Cu2TlS2 (I4/mmm): calculated and measured properties

Lattice constant a
- calculated, DFT (PBEsol): 3.7 Å
- calculated, r2SCAN meta-GGA: 3.761 Å
- calculated, DFT (PBE): 3.797 Å
- expt.: 3.777 Å (diffraction)
- expt.: 3.777 Å

Lattice constant c
- calculated, r2SCAN meta-GGA: 13.59 Å
- calculated, DFT (PBEsol): 13.36 Å
- calculated, DFT (PBE): 13.73 Å
- expt.: 13.379 Å (diffraction)
- expt.: 13.379 Å

Volume
- calculated, DFT (PBE): 19.8 Å³/atom
- calculated, DFT-LDA: 17.57 Å³/atom
- calculated, SevenNet-0 (machine-learned potential): 19.37 Å³/atom
- calculated, r2SCAN+rVV10: 18.74 Å³/atom
- calculated, HSEsol: 18.32 Å³/atom
- calculated, rev-vdW-DF2: 19.01 Å³/atom
- calculated, PET-OMAD-S (machine-learned potential): 18.29 Å³/atom
- calculated, revPBE: 20.99 Å³/atom
- calculated, PET-OMat-S (machine-learned potential): 19.75 Å³/atom
- calculated, MACE-MPA-0 (machine-learned potential): 19.98 Å³/atom
- calculated, r2SCAN meta-GGA: 19.24 Å³/atom
- calculated, DFT (PBEsol): 18.29 Å³/atom
- expt.: 19.09 Å³/atom (diffraction)